Simulation summary

## Ba2SrHg2 in P4/mbm
r²SCAN+rVV10, from the optical spectrum results
plasma energy of the free electrons: 2.66 eV

## Na2Ba2UO2S4 in P-1
an independent-particle absorption spectrum (r²SCAN, shifted to HSE06's gap) results
remark: by direct transitions alone, 0.24 eV above the indirect gap
photon energy at which absorption reaches 1 per μm: 2.80 eV

## L12 TiPd3
r2SCAN meta-GGA results
formation energy: -0.65 eV per atom
lab value: TiPd3 (P63/mmc): formation enthalpy -260 kJ/mol

## Mo2AlGeB2 in Amm2
a learned potential, which relaxed it where DFT didn't results
volume, as a learned potential alone relaxes it: 11.49 Å³ per atom
formation energy, as a learned potential alone relaxes it: -0.293 eV per atom
energy above rivals, as a learned potential alone relaxes it: 99 meV per atom

## LuPdGa in Pnma
r2SCAN meta-GGA results
volume: 18.6 Å³ per atom

## SrNbO2N in I4cm
r2SCAN meta-GGA results
formation energy: -2.54 eV per atom

## rhombohedral KNbO3 in R3m
r2SCAN meta-GGA results
highest vibration at Γ, without the longitudinal shift: 591 cm⁻¹
scattering efficiency of the strongest Raman line between 700 and 1400 cm⁻¹: 0.0 10⁻⁹ per cm and steradian
scattering efficiency of all the Raman lines between 700 and 1400 cm⁻¹, longitudinal ones aside: 0.0 10⁻⁹ per cm and steradian
lab value: highest zone-centre phonon 600 cm⁻¹ (A1(TO) frequency)

## NaZn3ScS5 in P-3m1
r2SCAN meta-GGA results
volume: 19.9 Å³ per atom